C8H8Cl2O4S (P-1): theory against experiment

Volume: calculated: r2SCAN+rVV10 10.9 Å³/atom | expt.: 11.94 Å³/atom (296 K, diffraction)